How well do first-principles methods describe CsAgAlF6 (Pnma)?

Volume: experiment: 15.37 Å³/atom (diffraction) | calculated: r2SCAN 15.27 Å³/atom